DFT results

Q: What does DFT (LDA) give for ordered W₀.₂₅Mo₀.₇₅Te₂ in Pm, monoclinic (biaxially strained by +2% in the (001) plane, cell otherwise fixed)?
A: The electronic density of states near the Fermi level (within about 0.4 eV) is 0.365 states/eV per atom.

Q: What does PET-OMAD-S (machine-learned potential) give for NbSi₄Ti₂V in Pmmm, orthorhombic?
A: The heat of formation is -0.48 eV/atom.

Task: estimate the DFT-PBEsol result for Co₃GaMn₃Pb in P4mm, tetragonal (remark: doubtful).
Answer: net magnetic moment μ 1.51 Bohr magnetons per atom

Task: estimate the PET-OMat-S (machine-learned potential) result for ferroelectric orthorhombic O₂Zr.
Answer: volume per atom 11.6 Å³ per atom
In experiments on it, the volume is 11.28 Å³/atom (diffraction).

Task: estimate the SevenNet-l3i5 (machine-learned potential) result for ordered Hf₀.₇₅Ti₀.₂₅S₂ in P4̄m2, tetragonal.
Answer: heat of formation -1.22 eV/atom

Task: estimate the DFT-PBE result for N₄Sn₃ in I4̄3d, cubic.
Answer: volume per atom 15.3 Å³ per atom

Task: estimate the DFT-r2SCAN result for wurtzite Si₀.₅Ge₀.₅ in P6₃mc, hexagonal.
Answer: calculated band gap Eg 0.67 eV
As measured, Si0.5Ge0.5 (alloy, amorphous) has an optical gap of 1.43 eV (film, hydrogenated a-Si,Ge:H, about 50 at.% Ge, magnetron sputtered, Tauc plot).

Task: estimate the DFT-PBE result for BiGaIn₂O₆ in R3, rhombohedral.
Answer: harmonic mean of the directional hole effective masses 2.720 m0

Task: estimate the MACE-MPA-0 (machine-learned potential) result for Heusler MgNi₂Sn.
Answer: longitudinal wave speed cL in a polycrystal 4.941 km s⁻¹, speed of sound (shear waves, polycrystal) 2.538 km s⁻¹ and Debye temperature from elastic constants 345.9 K

Task: estimate the DFT-PBE result for Zr2N2O in P21/m (remark: without LO-TO splitting).
Answer: top zone-centre optical mode 660 1/cm

Task: estimate the HSE06@PBE result for ordered MoS₁.₂₅Te₀.₇₅ in Pm, monoclinic (uniaxially strained by +2% along [010]).
Answer: calculated band gap Eg 0.66 eV

Task: estimate the DFT-PBE result for MoSeTe in P-3m1.
Answer: calculated lowest direct band-gap energy E_dir 1.138 eV

Q: What does mBJ give for Ag₃BO₃ in R3̄c, rhombohedral?
A: The calculated lowest direct band-gap energy E_dir is 1.763 eV.

Task: estimate the DFT (LDA) result for FeNiO₂ in C2/m, monoclinic (+1% strain along the [010] axis, no transverse cell relaxation).
Answer: largest local spin magnetic moment μ_spin 3.178 Bohr magnetons

Q: What does HSE06@PBE give for KLaO₆Sn₂ in P4/mmm, tetragonal?
A: The calculated lowest direct band-gap energy E_dir is 4.102 eV.

Q: What does DFT-PBE give for Ga₂NP in P4̄m2, tetragonal?
A: The Debye temperature from elastic constants is 483.3 K.